Formula & Symmetry & System & Method & Calculated band gap [eV] & measured \\
\hline
Co₄NiSi₁₀ & Immm & +1.6% biaxial strain in the (001) plane, other dimensions held & DFT-PBEsol & 0.00 & - \\
Co₃Ni₃S₃Sn₄Te & Cm & -0.8% uniaxial strain along [010] & DFT-PBEsol & 0.00 & - \\
rock-salt HRb & Fm3̄m & - & GW (G₀W₀@PBE) & 5.12 & optical gap = 4.91 eV (at an unstated temperature, by optical transmission) \\
SnSi4C5 & P3m1 & -2.4% biaxial strain in the (0001) plane & DFT-PBEsol & 0.39 & - \\